DFT results

Sc2Cd (space group Cmcm), in the Sc2Zn lattice
functional: SOGGA
DOS near EF (about ±0.2 eV): 1.097 states/eV per atom

LaPtGa3 (space group I4mm)
functional: vdW-DF2
DOS near EF (about ±0.2 eV): 0.514 states/eV per atom

CaZnGe (space group P63/mmc), in the CaZnSi lattice
functional: HSEsol
DOS near EF (about ±0.2 eV): 0.156 states/eV per atom

TaTi2Al4 (space group I4/mmm)
functional: r2SCAN+rVV10
DOS near EF (about ±0.2 eV): 0.522 states/eV per atom

W2VMo (space group Fm-3m), in the Nb2VMo lattice
functional: TPSS
DOS near EF (about ±0.2 eV): 0.476 states/eV per atom
Fermi velocity averaged over the Fermi surface: 6.524 10⁵ m/s

full-Heusler MnCo2Ge, 2.5 GPa
functional: r2SCAN meta-GGA
DOS near EF (about ±0.2 eV): 0.313 states/eV per atom
Fermi velocity averaged over the Fermi surface: 5.441 10⁵ m/s
DOS spin polarization near EF: 81.39 %
largest local spin magnetic moment μ_spin: 3.226 μ_B
expt.: MnCo2Ge (Fm-3m) at ambient pressure: ordered moment 3.25 μB (for Mn, XMCD)

Hf4Nb4ZnIn (space group Cmmm)
functional: mBEEF
DOS near EF (about ±0.2 eV): 0.964 states/eV per atom

HfCoNiSi3 (space group R3m), 6 GPa
functional: r2SCAN-L
DOS near EF (about ±0.2 eV): 0.327 states/eV per atom

La2InN (space group P63/mmc)
functional: AM05
DOS near EF (about ±0.2 eV): 1.135 states/eV per atom

ordered Ga0.5Al0.5As0.25Sb0.75 (space group P3m1)
functional: r2SCAN meta-GGA
DOS near EF (about ±0.2 eV): 0.024 states/eV per atom

Ga3N2As (space group P3m1)
functional: DFT (PBEsol)
DOS near EF (about ±0.2 eV): 0.146 states/eV per atom

CaMn2As2 (space group P-3m1), under biaxial strain of +3% in the (0001) plane, other dimensions fixed
functional: MS2
remark: not the ground state
DOS near EF (about ±0.2 eV): 0.303 states/eV per atom
DOS spin polarization near EF: -52.93 %
largest local spin magnetic moment μ_spin: 4.350 μ_B

YHfIrZn (space group F-43m)
functional: LAK
DOS near EF (about ±0.2 eV): 0.447 states/eV per atom
Fermi velocity averaged over the Fermi surface: 4.161 10⁵ m/s

YNiMnZn (space group R3m)
functional: DFT-LDA
DOS near EF (about ±0.2 eV): 0.720 states/eV per atom
Fermi velocity averaged over the Fermi surface: 2.784 10⁵ m/s
DOS spin polarization near EF: -24.82 %
largest local spin magnetic moment μ_spin: 3.016 μ_B

Hf2GaC (space group P63/mmc)
functional: r2SCAN+SOC
DOS near EF (about ±0.2 eV): 0.269 states/eV per atom

Ti3Mo3Ge2Si (space group P-62m)
functional: HSE06 hybrid DFT
DOS near EF (about ±0.2 eV): 0.532 states/eV per atom
shear modulus (VRH average): 82.21 GPa
E_Hill: 216.0 GPa
C11: 313.0 GPa
C12: 167.5 GPa
C13: 124.7 GPa